First-principles data

Crystal, Symmetry, System, Theory, Remark, Theoretical band gap [eV], experiment
Mn₂CoZn, -, "(110) surface slab, ~8 Å thick, outermost Zn replaced by Hg", HSE12s, -, 0.00, -
(010)-oriented In₂GaP₂Sb surface, #44, 12.5-Å-thick slab, r2SCAN+D3(BJ), -, 1.09, -
LaIrAl, -, "(010) film, about 8 Å thick (on the ordered crystal's own axes), with In for the outermost Al", DFT (PBEsol), -, 0.00, -
(010)-oriented La₂STe₂ surface, #36, 8.8-Å-thick slab, N12-SX, -, 2.10, -
CaMgPt₂Al, #119, -, HSE06 hybrid DFT, -, 0.00, -
(11-20)-oriented PdGaO₂ surface, #166, 8.8-Å-thick slab, HSE06 hybrid DFT, -, 0.00, -
(0001)-oriented CaMg₃ surface, #194, 10.6-Å-thick slab, r2SCAN meta-GGA, -, 0.00, -
rocksalt ZnO, #225, -, LDA+U, -, 0.89, ZnO (phase not stated): band gap = 3.37 eV (intrinsic ZnO)
Y2Pd6B, R-3m, "(0001) surface, 9.3 Å film", HSE12s, -, 0.00, -
(10-10)-oriented Mg₄Pt₂PdAu surface, #166, 6.5-Å-thick slab, HSE06 hybrid DFT, -, 0.00, -
Sn3SiSeO7, C2, -, DFT-LDA, -, 0.59, -
SrPtAl2, R-3m, "(11-20) surface, 6.5 Å film", r2SCAN meta-GGA, -, 0.00, -
BeAg₂I₄, #121, -, HSE06 hybrid DFT, -, 3.59, -
Na2LiCoH6, Fm-3m, -, SOGGA, -, 1.74, -
(100)-oriented Pt₃Au₂Cu₄ surface, #12, 16.0-Å-thick slab, DFT (PBEsol), -, 0.00, -
TiSe₂, #166, "two-dimensional crystal, layer count 1", HISS+SOC, doubtful, 0.21, "TiSe2 (normal phase, 2 trilayers, P-3m1): band gap = 0.05 eV (few layers, film, 2 layers, 300 K, ARPES lineshape fitting)"
LaRh₂Si₂, #139, -, HSE06 hybrid DFT, -, 0.00, -
(110)-oriented BaCuBi surface, #109, 10.0-Å-thick slab, WC, -, 0.38, -
tetragonal CaTiO₃, -, -, HSE06 hybrid DFT, -, 3.82, "CaTiO3 (orthorhombic perovskite, Pnma): band gap = 3.5 eV"
Rh4P4SeS3, R3, -, r2SCAN meta-GGA, -, 1.56, -
(101)-oriented Sc₅PtIn₄ surface, #123, 9.6-Å-thick slab, HSE06 hybrid DFT, -, 0.00, -
(110)-oriented Ir₄Co surface, #87, 8.4-Å-thick slab, PBEsol+SOC, -, 0.00, -
BaAu4As2, C2/m, "(100) surface, 4.0 Å film", r2SCAN+D3(BJ)-ATM+SOC, -, 0.00, -
Mg₄Te₃S, #38, -, DFT (PBEsol), -, 1.61, -